DFT results

compound & symmetry & system & functional & result & experiment \\
\hline
TaVO5 & Pnma & -3.6% biaxial strain in the (001) plane, other dimensions held & HSE06 & calculated minimum direct band gap 3.519 eV & - \\
molybdenum(VI) oxide (MoO3) & - & nanosheet, +2.25% biaxial strain in its plane & PBE & EA 6.6 eV & - \\
NaGaSeTe & R3m & - & LDA & E_form -0.2 eV/atom & - \\
ordered In0.5Ga0.5P0.5Sb0.5 & R3m & -1.5% biaxial strain in the (0001) plane, other dimensions held & PET-OMAD-S (machine-learned potential) & strain energy per atom 4.755 meV atom⁻¹; average in-plane normal stress (+ tensile, − compressive) -1.959 GPa & - \\
Cd6S5Se & P3m1 & - & PET-MAD-S 1.6 (machine-learned potential) & average volume per atom 26 Å^3/atom & - \\
hcp iridium & - & +2% biaxial strain in the (0001) plane & GFN1-xTB (tight binding) & average volume per atom 16 Å^3/atom & unstrained Ir (Fm-3m): volume = 14.15 Å³/atom (diffraction) \\
NiAuIn & P6_3/mmc & on the lattice of NiCoIn & PW91 & calculated band gap Eg 0.0 eV & - \\
PbSnO2S & I4mm & - & PBEsol & calculated density 7.775 g/cm3; mean nearest-neighbour distance 2.350 Å; a-axis lattice constant 3.679 Å; c-axis lattice parameter 12.31 Å; ⟨d⟩ from the S site to its 12 NNs 3.186 Å & - \\